First-principles data

crystal & space group & case & lab value & method & result \\
\hline
WC-type molybdenum monophosphide & - & biaxial ε_∥ = -1%, (11-20) plane & unstrained MoP (P-6m2): volume = 14.35 Å³/atom (diffraction) & HISS & mean atomic volume 13.7 A^3/atom \\
ordered Mg0.75Cd0.25O & #65 & - & - & DFT (PBEsol) & incompressibility 154 GPa \\
α-PbO2-type germanium oxide & #60 & applied [001]–[010] shear of +3.6% & unstrained GeO2 (rutile, P42/mnm): band gap = 4.68 eV (10 K, optical absorption) & TM & calculated band-gap energy 2.08 eV \\
Hf2V3Pt & R-3m & - & - & DFT (PBEsol) & density of states within about 0.2 eV of the Fermi energy 0.807 states/eV per atom; polycrystalline shear modulus in the Voigt-Reuss-Hill approximation 82.06 GPa; VRH-averaged elastic modulus E 215.4 GPa; C11 282.4 GPa; C12 135.1 GPa; C13 141.0 GPa \\
AcRhH6 & #166 & - & - & revTPSS & mean atomic volume 9.8 A^3/atom \\
Ba2AuTlO4 & #123 & constrained to the Ba2AuInO4 lattice & - & DFT-LDA & density of states within about 0.2 eV of the Fermi energy 0.038 states/eV per atom \\
HfAuZn2 & #216 & - & - & r2SCAN meta-GGA & mean atomic volume 16.6 A^3/atom \\
K2YBiS4 & P2/m & - & - & DFT (PBEsol) & wavenumber of the lowest-lying optical phonon at the Brillouin zone centre (negative if imaginary) 60.97 1/cm; relative permittivity ε_r (electronic contribution, averaged over directions) 6.103; direction-averaged n(0) 2.470 \\